C9H10Br3NO (P-1): calculated and measured properties

Volume
- calculated, r2SCAN+rVV10: 10.81 Å³/atom
- expt.: 11.17 Å³/atom (150 K, diffraction)